DFT results

NbTi4N4 (space group I4/m), (0 0 1) surface plane by r2SCAN meta-GGA → electron work function 2.91 eV
AlScMgO4 (space group R3m) by r²SCAN+rVV10 → bulk elastic modulus 183 GPa; vs experiment: AlScMgO4 (rhombohedral YbFe2O4-type layered, R-3m): bulk modulus = 143 GPa (300 K, high-pressure synchrotron powder XRD)
MnSmSi2 (space group Cmcm), (0 4 1) surface plane by r2SCAN meta-GGA → electron work function 4.05 eV
Zr4MgO9 (space group C2/m) by r2SCAN meta-GGA → magnetization M 0.00 μB/atom
Rb3Ga2As2 (space group Immm) by HSE06 hybrid DFT → bulk modulus calculated with the HSE06 hybrid functional 23 GPa, HSE06 shear modulus G 12 GPa, elastic modulus E at the HSE06 level 30 GPa
Ti3GeO8 (space group Immm) by G₀W₀@r²SCAN, before the exciton → calculated G₀W₀ quasiparticle gap (excitonic effects neglected) 3.15 eV
stannite Cu2ZnGeSe4 (space group I-42m) by r2SCAN meta-GGA (remark: without scattering by electrons) → κ_ph,a (300 K, r2SCAN BTE) 7.23 W/(m·K), lattice contribution to the thermal conductivity along b at 300 K (Boltzmann transport, r2SCAN meta-GGA) 7.23 W/(m·K), lattice thermal conductivity along [001] at 300 K obtained by solving the BTE with r2SCAN force constants 6.29 W/(m·K), isotopically pure average lattice thermal conductivity at 300 K (r2SCAN, BTE) 7.00 W/(m·K), maximum directional lattice thermal conductivity at 300 K from the Boltzmann transport equation with r2SCAN 7.23 W/(m·K); vs experiment: Cu2ZnGeSe4 (phase not stated): thermal conductivity = 3.21 W/(m K) (300 K)
Ir2Mn (space group Cm), (3 1 0) surface plane by r²SCAN+rVV10 → surface energy σ 2.85 J/m²
magnesium germanium arsenide (space group I-42d) by an optimally tuned hybrid with spin-orbit coupling → calculated band gap 1.62 eV
tetrasulfur dinitride (space group P4_2nm), (1 1 1) surface plane by r2SCAN meta-GGA → surface energy σ 0.06 J/m²
Cu2BeGeS4 (space group I-4) by HISS → calculated HISS band gap 2.70 eV, calculated E_g^dir − E_g (HISS) 0.19 eV
Ag2ZnSiTe4 (space group I-4) by AMSET without the carriers' screening of phonons (r²SCAN's bands fitted to HSE06's, with spin-orbit coupling) → μ_p at 600 K from AMSET 46 cm2/V·s, maximum p-type power factor at 600 K from AMSET 17.4 μW/(cm K²), Seebeck coefficient calculated with AMSET at 600 K and a hole concentration of 10¹⁹ cm⁻³ 359 uV/K, p-type zT_max at 600 K for an assumed κ_lat 0.62, μ_h (AMSET, 600 K, second-best axis) 43 cm2/V·s, polar optical phonon scattering rate of holes in the pure crystal at 600 K 64.7 per ps